Computed values

compound	space group	case	experiment	functional	remark	result
Nb3Ta3PtAl	R3	lattice fixed to that of Nb3Mo3PtAl	-	r2SCAN	-	computed band gap Eg 0.00 eV
InGaAlN3	Imm2	-	-	PET-OMAD-S (machine-learned potential)	-	formation energy from the elements -0.66 eV/atom
AuCuSn2	P-6m2	uniaxial [1-100] strain of -1%	-	PBEsol	-	⟨ε⊥⟩ 0.354 %
Fe4Co5Pt	Cmmm	uniaxial [001] strain of +0.5%	-	PBEsol	-	computed band gap Eg 0.00 eV
SiGe	Pmna	-	-	PBE	-	lattice constant a 3.971 Å; lattice constant b 7.949 Å; lattice parameter c 5.598 Å; mass per unit volume 3.786 g/cm^3; mean nearest-neighbour distance 2.404 Å; shortest Ge nearest-neighbour distance 2.432 Å
MgMn2Se3	Cmcm	-	-	PBEsol	-	reciprocal of the direction-averaged inverse hole effective mass 0.305 m0; max. atomic spin moment ms 4.522 μB
AuCu5Sn6	C2/m	uniaxial [100] strain of +1.5%	-	PBE	-	mean density of states in a window of roughly ±0.4 eV centred on EF 0.360 states/eV per atom; E(ε) − E(0) 1.057 meV atom⁻¹; uniaxial stress (tension positive) 0.904 GPa
Ag3Al5	Amm2	-	-	PBEsol	-	mean density of states in a window of roughly ±0.2 eV centred on EF 0.343 states/eV per atom
SnSi2CGe2	Imm2	+2.4% strain along [010], no Poisson relaxation	-	LDA	-	mean nearest-neighbour distance 2.115 Å; shortest C nearest-neighbour distance 1.891 Å; distance from carbon to the furthest atom in its first coordination sphere 1.891 Å
LiCdPdSn	F-43m	-	-	PET-MAD-S 1.6 (machine-learned potential)	-	bulk elastic modulus 76 GPa
alpha-quartz BeF2	P3121	+1.5% biaxial strain in the (0001) plane	unstrained BeF2 (P3121): volume = 11.21 Å³/atom (100 K, diffraction)	PBEsol	-	average volume per atom 11.6 Å³/atom
HfMoCo2Si2	Pmc21	-1.5% biaxial strain in the (001) plane	-	PBE	-	mean density of states in a window of roughly ±0.4 eV centred on EF 0.553 states/eV per atom; E(ε) − E(0) 7.480 meV atom⁻¹; mean biaxial stress (tension positive) -5.971 GPa
ScAlO3	R3c	6 GPa	-	r2SCAN	-	computed band gap Eg 5.31 eV
Hg2Zn2S3Se	P3m1	-	-	SevenNet-0 (machine-learned potential)	-	bulk elastic modulus 53 GPa
HfZrNb2O8	P2/m	uniaxial [001] strain of +0.8%	-	PBE	doubtful	mean density of states in a window of roughly ±0.4 eV centred on EF 0.637 states/eV per atom
ZrTiSi2	Pm	-	-	PBEsol	-	lattice constant a 5.137 Å; lattice constant b 3.702 Å; lattice parameter c 13.43 Å; mass per unit volume 5.077 g/cm^3; mean nearest-neighbour distance 2.527 Å; cell angle beta (conventional cell) 90.65 °
Sr2WMoO6	Fm-3m	-	-	HSE06	-	total magnetic moment per atom 0.20 μB/atom
Ta3W2Cr3N4	P4mm	-	-	PBE	-	average volume per atom 11.4 Å³/atom
TaTiC2	P4/mmm	-	-	PET-OMat-S (machine-learned potential)	without LO-TO splitting	highest phonon wavenumber at q = 0 (without LO–TO splitting) 622 cm-1
WO3	Pm-3m	-	WO3 (P21/c): smallest direct gap = 3.5 eV (direct optical gap, photoelectrochemical)	GW (G0W0@PBEsol)	-	computed Eg^dir 2.190 eV
CrB-type MnB	-	-	MnB (Pnma): volume = 8.59 Å³/atom (300 K, diffraction)	PET-OMat-S (machine-learned potential)	-	average volume per atom 8.3 Å³/atom
Mo4N3	I4/mmm	-	-	PET-OMat-S (machine-learned potential)	-	average volume per atom 11.0 Å³/atom
HfSnO4	Cmmm	uniaxial [100] strain of +2.4%	-	optB88-vdW	-	average volume per atom 12.8 Å³/atom
V4GaS8	F-43m	-	saturation moment per atom = 0.062 μB	WC	-	total magnetic moment per atom 0.38 μB/atom